Calculated properties

Within DFT (LDA), a 2D sheet of alpha-tin(II) selenide (2 layers) is found to have a CBM depth below vacuum of 3.80 eV. Measurements on SnSe (orthorhombic (GeS-type, Pnma)) find an electron affinity of 4.03 eV ((100) face, photoemission plus optical absorption). Within SevenNet-l3i5 (machine-learned potential), NaCl-type lutetium monosulfide is found to have a cell volume per atom of 19.5 A^3/atom. In experiments on it, the volume is 18.82 Å³/atom (diffraction). Ge substituting for Ga (site 2 of 3) in Ga3AlO6 [R3] (4.76% Ge) was studied in DFT-PBEsol, where its theoretical max. energy gap near EF equals 3.113 eV and its theoretical gap between the highest occupied and lowest unoccupied levels equals 0.000 eV. Experiment gives Al0.5Ga1.5O3 (alloy, monoclinic beta, C2/m) a band gap of 5.15 eV (film, XPS energy loss onset). The (0001) face of C40 niobium disilicide (4.4 Å film) was studied in DFT-r2SCAN, where its E_vac − EF equals 4.33 eV. As measured, NbSi2 (P6222) has a work function of 4.2 eV. L12 CuPd3 was studied in DFT-PBE, where its volumetric mass density equals 10.91 g/cm³, its mean NN distance equals 2.741 angstrom, its cell length a equals 3.877 angstrom, its Pd–neighbour distance averaged over the 12 closest atoms equals 2.741 angstrom and its Cu–neighbour distance averaged over the 12 closest atoms equals 2.741 angstrom. LaLuZr2O7 [Imma, no. 74] was studied in PW91 (remark: doubtful: it includes the strain energy of another functional's geometry), where its heat of formation equals -3.56 eV per atom. Within HSE06@PBE, the (111) surface of Mg2Si [Fm-3m] (11.0 Å film) is found to have a theoretical minimum direct band gap of 1.845 eV. Experimentally, bulk Mg2Si (antifluorite, Fm-3m) has a smallest direct gap of 2.27 eV (E0 transition at k = 0, tentative assignment, electroreflectance). Within DFT (LDA), the (11-20) face of InGaN2 [P3m1, no. 156] (10.1 Å film) (remark: doubtful: it includes the strain energy of another functional's geometry) is found to have an E_surf of 1.51 J/m2. The V_Nb× defect in ScNbC2 [R-3m, no. 166] (under -0.5% of biaxial strain in the (0001) plane ({111} on the underlying cubic axes), 28-atom cell, from the pure elements) was studied in DFT-r2SCAN, where its E_f equals 9.63 eV. Within HSE06@PBE, InGa3N4 [P6_3mc, no. 186] is found to have a theoretical max. energy gap near EF of 2.341 eV and a theoretical gap between the highest occupied and lowest unoccupied levels of 2.341 eV. As measured, In0.25Ga0.75N (alloy, wurtzite, P63mc) has a band gap of 2.71 eV (film, spectroscopic ellipsometry). The (010) surface of Rh2SiGe [Pmc21] (12.9 Å film) was studied in DFT-r2SCAN, where its E_vac − EF equals 4.54 eV. Within HSEsol, scheelite-type silver pertechnetate is found to have a theoretical band-gap energy of 3.10 eV. The (010) surface of Ga3As2Sb [Imm2] (18.5 Å film) was studied in DFT-PBEsol, where its mean NN distance equals 2.482 angstrom, its separation of the film's two opposite outermost atomic planes equals 16.96 angstrom and its shortest interatomic distance d_min equals 2.451 angstrom. Within DFT-PBEsol, elemental sodium [R-3m, no. 166] is found to have an average DOS within approximately ±0.4 eV of the Fermi level of 0.472 states/eV per atom, a free-carrier plasma energy averaged over all directions of 6.042 eV, an intraband plasma energy for polarisation parallel to the basal plane of 6.043 eV, a bare c-axis plasma frequency ωp,c of 6.039 eV, a ⟨ρλ⟩ (orientational average) of 13.94 10⁻¹⁶ Ω m² and a product of resistivity and electron mean free path in the ab plane of 13.94 10⁻¹⁶ Ω m². Experiment gives Na (Im-3m) a plasma energy of 5.7 eV (by fitting optical data). Experiment gives Na (bcc, Im-3m) a plasma energy of 5.71 eV (optical). Within RPBE, Cu substituting for Zn in MgZnO2 [P3m1] (1 in 9) (remark: doubtful: it includes the strain energy of another functional's geometry) is found to have a substitution energy of 2.81 eV. Within DFT-PBE, YScN2 [P4/mmm] is found to have a cell volume per atom of 13.2 A^3/atom. The Pd_Cu defect in Al2Cu [P-3m1, no. 164] (1 in 9) was studied in DFT (LDA) (remark: doubtful: it includes the strain energy of another functional's geometry), where its substitution energy equals -1.39 eV. The (10-10) surface of MgCd2O3 [P-3m1] (11.2 Å film) was studied in DFT-PBE, where its E_surf equals 1.62 J/m2. Within DFT (LDA), a 2D sheet of Sn2SSe3 [Pc, no. 7] (2 layers) is found to have a theoretical band-gap energy of 0.73 eV. Within DFT-r2SCAN, sodium zinc orthosilicate [Pc, no. 7] is found to have a cell volume per atom of 12.5 A^3/atom. As measured, Na2ZnSiO4 (Pc) has a volume of 12.51 Å³/atom (diffraction). Within DFT-PBE, the (001) face of scheelite-type zirconium(IV) silicate (7.8 Å film) is found to have a theoretical band-gap energy of 4.22 eV. When bulk ZrSiO4 (I41/amd) is measured, the band gap is 7.1 eV (estimate from synchrotron-excited luminescence spectra). Li2GeS3 [Cc] was studied in DFT-PBE, where its cell volume per atom equals 20.9 A^3/atom. Al5Cu2Ni3 [C2/m] was studied in DFT-PBEsol, where its cell volume per atom equals 12.9 A^3/atom. Within EAM (force field), TaW3Mo2 [Amm2, no. 38] is found to have a Voigt–Reuss–Hill shear modulus of 128.1 GPa, a Young's modulus (Voigt–Reuss–Hill average) of 332.8 GPa, a highest phonon frequency at q = 0 for the cell used in the calculation of 247.8 cm-1, a ΔH_mix relative to W2Mo (Fmmm) and Ta2Mo (Fmmm) of -4.904 meV/atom, a Poisson's ratio (Hill) of 0.299 and an isotropic aggregate VP of 5.304 km s⁻¹. The (100) face of Ga4AlP5 [I-4m2, no. 119] (3.9 Å film) was studied in DFT-r2SCAN (remark: doubtful: it includes the strain energy of another functional's geometry), where its E_surf equals 0.74 J/m2. Within DFT-PBEsol, Pb3BaHF7 [Amm2, no. 38] (remark: doubtful) is found to have a mh* (harmonic average over directions) of 4.729 m₀. Within HSEsol, Cs3SnPb2I9 [P-3m1, no. 164] (remark: doubtful: it includes the strain energy of another functional's geometry) is found to have a ΔH_mix relative to CsSnI3 (Pm-3m) and CsPbI3 (Pm-3m) of 0.349 meV/atom. Within revPBE, CdZnSeTe [P3m1, no. 156] (remark: doubtful: so small a gap may close between the k-points) is found to have a theoretical band-gap energy of 0.07 eV. SiGe3S8 [C2, no. 5] was studied in HSE06@PBE, where its theoretical band-gap energy equals 2.58 eV. Within DFT (LDA), InGaSe2 [Pm, no. 6] (remark: doubtful: it includes the strain energy of another functional's geometry) is found to have a heat of formation of -0.50 eV per atom. Within DFT-PBEsol, the (11-20) face of Ga2PSb [P3m1, no. 156] (6.2 Å film) is found to have a theoretical minimum direct band gap of 0.837 eV. The (110) face of B2 CoGa [Pm-3m, no. 221] (12.2 Å film) was studied in DFT-PBEsol, where its theoretical band-gap energy equals 0.00 eV.